Simulation summary

HSE06+D3 run on Se2 Si1 in Ibam, P = 4 GPa finished: calculated minimum direct band gap = 2.710 eV
hybrid DFT (HSE06) run on Ba1 F4 Sn1 in Amm2, constrained to the BaGeF4 lattice finished: calculated minimum direct band gap = 5.407 eV
hybrid DFT (HSE06) run on ScRhZn4 in F-43m, +2.4% uniaxial strain along [001] finished: calculated minimum direct band gap = 0.841 eV
hybrid DFT (HSE06) run on monoclinic ZrO2, P = 10 GPa finished: calculated minimum direct band gap = 5.826 eV [lab value: ZrO2 (monoclinic, P21/c) at ambient pressure: smallest direct gap 5.3 eV (electron energy loss spectroscopy)]
r²SCAN+D3(BJ)-ATM run on beta-GaSe finished: calculated minimum direct band gap = 1.454 eV [lab value: smallest direct gap 1.97 eV (powder, diffuse reflectance)]
hybrid DFT (HSE06) run on Al1 As1 Ga1 Sb1 in P3m1, P = 8 GPa finished: calculated minimum direct band gap = 1.190 eV
hybrid DFT (HSE06) run on B2 S3 in Cmc2_1, uniaxial strain ∥ [100]: +0.5% finished: calculated minimum direct band gap = 3.057 eV
rVV10 run on Al3 As5 In2 in I-4m2, constrained to the Ga2Al3As5 lattice finished: calculated minimum direct band gap = 0.879 eV
N12-SX run on TiSiC2 in P-4m2, +2.4% uniaxial strain along [100], other dimensions held finished: calculated minimum direct band gap = 1.825 eV
hybrid DFT (HSE06) run on YSc4GaN6 in Pmmm finished: calculated minimum direct band gap = 1.315 eV
GFN1-xTB (tight binding) run on C5 Ge1 Si4 in I-4 finished: calculated minimum direct band gap = 2.500 eV
RS-DDH run on Ga2 O4 Sr1 in Pnma finished: calculated minimum direct band gap = 5.444 eV
DFT (r2SCAN) run on Cu2 S1 Sc2 Te3 in C2, +1.5% equibiaxial strain in (100), other strain components zero (remark: doubtful: the gap is so narrow that the bands may be crossed or inverted) finished: calculated minimum direct band gap = 0.616 eV
optB88-vdW run on ScLiSe2 in R3m finished: calculated minimum direct band gap = 1.854 eV
r²SCAN+D3(BJ) run on Ba2SH2 in P-3m1, at 1.5 GPa finished: calculated minimum direct band gap = 2.668 eV
SCAN run on In1 N2 Sc1 in P4/nmm, +1.5% equibiaxial strain in (001) finished: calculated minimum direct band gap = 1.043 eV